{"formula": "MgAgInSn", "sg": "F-43m", "case": "on the lattice of MgAgHgSn", "xc": "DFT-PBEsol", "density of states within about 0.2 eV of the Fermi level [states/eV per atom]": 0.353, "mean Fermi velocity [10⁵ m/s]": 8.838}
{"formula": "LaCu₂", "sg": "P6/mmm, hexagonal", "case": "-1.5% biaxial strain parallel to (11-20)", "xc": "DFT-PBEsol", "density of states within about 0.2 eV of the Fermi level [states/eV per atom]": 0.613, "mean Fermi velocity [10⁵ m/s]": 5.315, "energy relative to the unstrained cell [meV/atom]": 2.775, "mean in-plane stress, positive in tension [GPa]": -1.432}
{"formula": "Cd₃SnS₄", "sg": "Cmmm, orthorhombic", "case": "in the Cd₃ZnS₄ lattice", "xc": "DFT-PBEsol", "density of states within about 0.2 eV of the Fermi level [states/eV per atom]": 0.144}
{"formula": "NiCoSi₄", "sg": "R-3m, rhombohedral", "case": "in the RuCoSi₄ lattice", "xc": "DFT-PBE", "density of states within about 0.2 eV of the Fermi level [states/eV per atom]": 0.247}
{"formula": "SbBN₂", "sg": "P-6m2, hexagonal", "case": "in the AlBN₂ lattice", "xc": "r²SCAN+rVV10", "density of states within about 0.2 eV of the Fermi level [states/eV per atom]": 0.221}
{"formula": "Ni₃Hg₂Ga", "sg": "P4/mmm, tetragonal", "case": "+1.5% axial strain along [110] at fixed cross-section", "xc": "DFT-PBE", "density of states within about 0.2 eV of the Fermi level [states/eV per atom]": 0.579, "energy relative to the unstrained cell [meV/atom]": 1.628, "uniaxial stress, positive in tension [GPa]": 2.585}
{"formula": "LaYSb2", "sg": "P4/mmm", "xc": "revTPSS", "density of states within about 0.2 eV of the Fermi level [states/eV per atom]": 0.132}
{"formula": "VSn₂Se₆", "sg": "P-3m1, trigonal", "xc": "PBE+D3(BJ)", "density of states within about 0.2 eV of the Fermi level [states/eV per atom]": 0.365, "spin polarisation near the Fermi level [%]": 69.04, "largest spin moment on one atom [μB]": 1.450}
{"formula": "Be2Cu", "sg": "Fd-3m", "case": "at 9 GPa", "xc": "DFT-PBE", "density of states within about 0.2 eV of the Fermi level [states/eV per atom]": 0.156}
{"formula": "RhCo₂Ni", "sg": "Pmm2, orthorhombic", "xc": "DFT-PBE", "density of states within about 0.2 eV of the Fermi level [states/eV per atom]": 1.015, "mean Fermi velocity [10⁵ m/s]": 2.700, "spin polarisation near the Fermi level [%]": -42.57, "largest spin moment on one atom [μB]": 1.885}
{"formula": "Ti₂NbMoSi₄", "sg": "Pmm2, orthorhombic", "xc": "DFT-PBE", "density of states within about 0.2 eV of the Fermi level [states/eV per atom]": 0.508}
{"formula": "RuWO5", "sg": "Amm2", "xc": "DFT-r2SCAN", "density of states within about 0.2 eV of the Fermi level [states/eV per atom]": 0.244}
{"formula": "NaCeO₂", "sg": "I4₁/amd, tetragonal", "xc": "WC", "density of states within about 0.2 eV of the Fermi level [states/eV per atom]": 1.035, "spin polarisation near the Fermi level [%]": 98.01, "largest spin moment on one atom [μB]": 0.915, "measured": "ordered moment 0.57 μB (for Ce, 1.5 K, neutron powder diffraction)"}
{"formula": "Ni₃Cu₅", "sg": "P2/m, monoclinic", "xc": "DFT-r2SCAN", "remark": "doubtful", "density of states within about 0.2 eV of the Fermi level [states/eV per atom]": 0.797}
{"formula": "ZrTaC2", "sg": "Pmm2", "xc": "DFT-PBE", "density of states within about 0.2 eV of the Fermi level [states/eV per atom]": 0.669}
{"formula": "NbAl₂", "sg": "I4/mmm, tetragonal", "case": "under an applied pressure of 9 GPa", "xc": "PW91", "density of states within about 0.2 eV of the Fermi level [states/eV per atom]": 0.660, "mean Fermi velocity [10⁵ m/s]": 4.770}
{"formula": "CsTiICl₂", "sg": "P4/mmm, tetragonal", "case": "uniaxial strain ∥ [100]: -2.25%", "xc": "revPBE", "density of states within about 0.2 eV of the Fermi level [states/eV per atom]": 0.793, "spin polarisation near the Fermi level [%]": 100, "largest spin moment on one atom [μB]": 1.821, "energy relative to the unstrained cell [meV/atom]": 0.849, "uniaxial stress, positive in tension [GPa]": -0.512}
{"formula": "Pt2Si", "sg": "P-62m", "case": "+1.2% uniaxial strain along [0001]", "xc": "LDA (VWN)", "density of states within about 0.2 eV of the Fermi level [states/eV per atom]": 0.211}
{"formula": "ZrMoSe₄", "case": "nanosheet", "xc": "PBE+SOC", "remark": "doubtful", "density of states within about 0.2 eV of the Fermi level [states/eV per atom]": 0.628}
{"formula": "ScCoTeSe", "sg": "P3m1, trigonal", "xc": "DFT (LDA)", "density of states within about 0.2 eV of the Fermi level [states/eV per atom]": 0.782, "mean Fermi velocity [10⁵ m/s]": 2.956}
{"formula": "TiMoAl", "sg": "P3m1", "case": "on the lattice of TiCoAl", "xc": "DFT-PBE", "density of states within about 0.2 eV of the Fermi level [states/eV per atom]": 1.120, "mean Fermi velocity [10⁵ m/s]": 2.314}
{"formula": "Nb2Cd3Bi4", "sg": "P-43m", "xc": "DFT-r2SCAN", "density of states within about 0.2 eV of the Fermi level [states/eV per atom]": 0.786}
{"formula": "Fe₂Co", "sg": "R32, rhombohedral", "case": "-0.75% biaxial strain parallel to (0001)", "xc": "DFT (LDA)", "density of states within about 0.2 eV of the Fermi level [states/eV per atom]": 1.382}
{"formula": "Hf₂Zr₂C₃N", "sg": "R-3m, rhombohedral", "case": "-3.6% biaxial strain parallel to (0001)", "xc": "DFT (LDA)", "density of states within about 0.2 eV of the Fermi level [states/eV per atom]": 0.179}
{"formula": "PdPt", "sg": "Imm2", "xc": "DFT-PBE", "density of states within about 0.2 eV of the Fermi level [states/eV per atom]": 1.771}
{"formula": "Ge₂HfNbO₆", "sg": "P4/mmm, tetragonal", "xc": "DFT-PBE", "density of states within about 0.2 eV of the Fermi level [states/eV per atom]": 0.358}
{"formula": "Pt₂Cu₃Al₅", "sg": "P4/mmm, tetragonal", "xc": "DFT (LDA)", "remark": "doubtful", "density of states within about 0.2 eV of the Fermi level [states/eV per atom]": 0.298}
{"formula": "TiNb₃Co₄", "sg": "P4/mmm, tetragonal", "case": "+1% biaxial strain parallel to (001)", "xc": "DFT-PBE", "density of states within about 0.2 eV of the Fermi level [states/eV per atom]": 0.941, "spin polarisation near the Fermi level [%]": 34.62, "largest spin moment on one atom [μB]": 1.319, "energy relative to the unstrained cell [meV/atom]": 2.002, "mean in-plane stress, positive in tension [GPa]": 2.348}
{"formula": "IrGe", "sg": "Pnma", "xc": "DFT (LDA)", "density of states within about 0.2 eV of the Fermi level [states/eV per atom]": 0.542}
{"formula": "cubic LaH₂", "case": "initial structure: fluorite", "xc": "DFT-PBEsol", "density of states within about 0.2 eV of the Fermi level [states/eV per atom]": 0.315, "mean Fermi velocity [10⁵ m/s]": 5.115}
{"formula": "NbW₂", "sg": "Fmmm, orthorhombic", "xc": "DFT (LDA)", "density of states within about 0.2 eV of the Fermi level [states/eV per atom]": 0.445, "mean Fermi velocity [10⁵ m/s]": 8.374}
{"formula": "CuAl₂", "sg": "I4/mmm, tetragonal", "xc": "DFT (LDA)", "density of states within about 0.2 eV of the Fermi level [states/eV per atom]": 0.345, "mean Fermi velocity [10⁵ m/s]": 11.50}